Computed values

Task: estimate the r²SCAN+U result for Ba6Ni3Sc2IrO18 in P3m1, trigonal.
Answer: average volume per atom 13.2 Å³ per atom

Task: estimate the r2SCAN meta-GGA result for Sc2Fe in P-1, triclinic (remark: the magnetic order is undecided).
Answer: largest atom-resolved magnetic moment 2.31 Bohr magnetons, magnetization 0.00 T, magnitude of the spin polarisation of the Fermi-level density of states 0.00 % and min(E_non-FM) − E_FM -4 meV per magnetic atom

Task: estimate the r²SCAN+rVV10 result for FeS in Cmc21, orthorhombic.
Answer: average volume per atom 14.8 Å³ per atom
In experiments on FeS (P-62c), the volume is 15.10 Å³/atom (diffraction).

Q: What does r²SCAN+rVV10 give for Ir3Pt2P2 in P4/nmm?
A: The average volume per atom is 14.5 Å³ per atom.

Task: estimate the r²SCAN+U result for HfV(BO3)2 in R-3.
Answer: largest atom-resolved magnetic moment 2.33 Bohr magnetons, magnetization 0.00 T and min(E_non-FM) − E_FM -3 meV per magnetic atom

Q: What does r²SCAN+rVV10 give for NaRu3P4 in P-6m2 (no spin)?
A: The mass density is 6.16 g/cm³, the cohesion energy is 4.68 eV/atom and the Fermi-level density of states is 0.459 per eV per atom.

Q: What does r2SCAN meta-GGA give for AgZrO3 in P-1, triclinic?
A: The average volume per atom is 12.9 Å³ per atom.

Task: estimate the r2SCAN meta-GGA result for Zr2GeN4 in Pbam, orthorhombic.
Answer: ΔH_f -1.11 eV/atom